brezinaite (Cr3S4) (C2/m): theory against experiment

Density: calculated: DFT (PBE) 3.981 g/cm³; r2SCAN meta-GGA 4.03 g/cm³; r2SCAN+rVV10 4.07 g/cm³ | experiment: 4.12 g/cm³ (brezinaite); 4.16 g/cm³
Formation energy: calculated: r2SCAN+rVV10 -1.027 eV/atom; r2SCAN meta-GGA -1.019 eV/atom; DFT (PBE) -0.708 eV/atom | experiment: -599.2 kJ/mol, or -0.8872 eV/atom (formation enthalpy, brezinaite, 298.15 K)
Volume: calculated: r2SCAN meta-GGA 16.73 Å³/atom; PW91 17.26 Å³/atom; r2SCAN+rVV10 16.58 Å³/atom; PET-OMat-S (machine-learned potential) 16.48 Å³/atom; DFT (PBE) 15.98 Å³/atom | experiment: 15.71 Å³/atom (diffraction)